Task: estimate the r²SCAN result for K3In2Br5 (I4/mmm) (+3.38% shear strain between [110] and [001]).
Answer: calculated energy band gap 2.07 eV

Q: What does mBEEF give for Cs₂CdHgSb₂ (P6̄m2)?
A: The average volume per atom is 41.5 Å³/atom.

Task: estimate the PBEsol result for TaTiMo₃ (I4mm) (remark: without LO-TO splitting).
Answer: top zone-centre optical mode 279 cm^-1

Task: estimate the PBEsol result for wurtzite GaN (P63mc) (+1% biaxial strain in the (10-10) plane).
Answer: E_strained − E_unstrained 2.306 meV per atom and average in-plane normal stress (+ tensile, − compressive) 3.767 GPa

Q: What does Stillinger-Weber (force field) give for Hg₃ZnSeTe₃ (Pmm2)?
A: The G_Hill is 16.42 GPa, the Young's modulus (Voigt–Reuss–Hill average) is 44.10 GPa, the Poisson's ratio (Hill) is 0.343, the longitudinal wave velocity of the polycrystalline aggregate is 3.007 km s⁻¹, the polycrystalline transverse sound velocity is 1.471 km s⁻¹ and the Debye temperature from elastic constants is 156.8 K.

Task: estimate the r²SCAN result for Sr2Ru2NiIrAs4 (C222).
Answer: maximum first-shell bond length around ruthenium 2.413 Å

Q: What does PBEsol give for Ba₂Zn₂SiGe (P6̄m2)?
A: The elastic tensor component C33 is 71.99 GPa, the elastic tensor component C44 is 30.88 GPa, the Poisson's ratio (Hill) is 0.226, the longitudinal wave velocity of the polycrystalline aggregate is 4.097 km s⁻¹, the polycrystalline transverse sound velocity is 2.437 km s⁻¹ and the Debye temperature from elastic constants is 270.3 K.

Task: estimate the PBEsol result for LaNi₂P₂ (I4/mmm) (+1% biaxial strain in the (001) plane).
Answer: average volume per atom 15.1 Å³/atom
Experimentally, unstrained LaNi2P2 (I4/mmm) has a volume of 15.47 Å³/atom (diffraction).

Task: estimate the PBEsol result for HfCo₅ (Cmmm).
Answer: bulk modulus B 210 GPa

Q: What does r²SCAN give for InB₄PSb₃As (P1)?
A: The average high-frequency dielectric constant is 13.35 and the long-wavelength refractive index n∞ averaged over polarisation directions is 3.653.

Q: What does r²SCAN give for BeAl2SiP4 (I-42m) (remark: without LO-TO splitting)?
A: The top zone-centre optical mode is 544 cm^-1.

Q: What does MGGAC give for NaAgCl₂ (P4̄m2)?
A: The CBM effective mass is 0.44 m0.

Q: What does r²SCAN give for Pb₃Si₄Ge (Pm)?
A: The mass density is 6.141 g/cc, the avg. NN distance rNN is 2.504 Å, the cell parameter a is 6.226 Å, the unit cell dimension b is 4.080 Å, the cell parameter along the c axis is 8.586 Å and the ∠(a, c) of the conventional cell is 90.04 deg.

Q: What does HSE06 give for Cu₂Pb₃GeAs₆ (P1)?
A: The average volume per atom is 26.0 Å³/atom.

Q: What does GAM give for GeRu₂O₆ (P3̄1m)?
A: The average volume per atom is 10.3 Å³/atom.

Task: estimate the PBEsol result for LaYCN2O2 (P3m1) (remark: without LO-TO splitting).
Answer: top zone-centre optical mode 2113 cm^-1

Q: What does PBEsol give for BaRhO₆I (P312) (+4.5% shear strain between [11-20] and [0001])?
A: The lowest Γ-point phonon frequency excluding acoustic modes (imaginary reported as negative) is 70.63 cm^-1, the average high-frequency dielectric constant is 5.648 and the long-wavelength refractive index n∞ averaged over polarisation directions is 2.377.

Task: estimate the PBEsol result for MoCu4 (I4/mmm).
Answer: average volume per atom 12.1 Å³/atom

Task: estimate the LDA result for RbSrCO₃F (P6̄m2).
Answer: average volume per atom 15.5 Å³/atom
In experiments on RbSrCO3F (P-6m2), the volume is 16.65 Å³/atom (293 K, diffraction).

Q: What does HSE06+D3 give for CdI2-type SiS₂ (P3̄m1) (+1% uniaxial strain along [11-20])?
A: The lowest Γ-point phonon frequency excluding acoustic modes (imaginary reported as negative) is 240.0 cm^-1.

Task: estimate the HSE06 result for GaAl3P3As (Pmm2) (remark: doubtful: it includes the strain energy of another functional's geometry).
Answer: ΔHf -0.65 eV/atom

Task: estimate the SCAN+rVV10 result for NiGe (P4/nmm) (-3% biaxial strain in the (110) plane).
Answer: electronic DOS in a window of about ±0.2 eV centered on the Fermi energy 0.295 states/eV per atom, average vF 6.124 10⁵ m/s, E_strained − E_unstrained 31.54 meV per atom and average in-plane normal stress (+ tensile, − compressive) -14.57 GPa

Task: estimate the r²SCAN result for ZrPdAuSn (F4̄3m) (on the lattice of ZrPdCuSn).
Answer: electronic DOS in a window of about ±0.2 eV centered on the Fermi energy 0.315 states/eV per atom

Q: What does LDA give for ordered In₀.₅Ga₀.₅S (P2₁/m) (+1.6% biaxial strain in the (010) plane)?
A: The average volume per atom is 26.0 Å³/atom.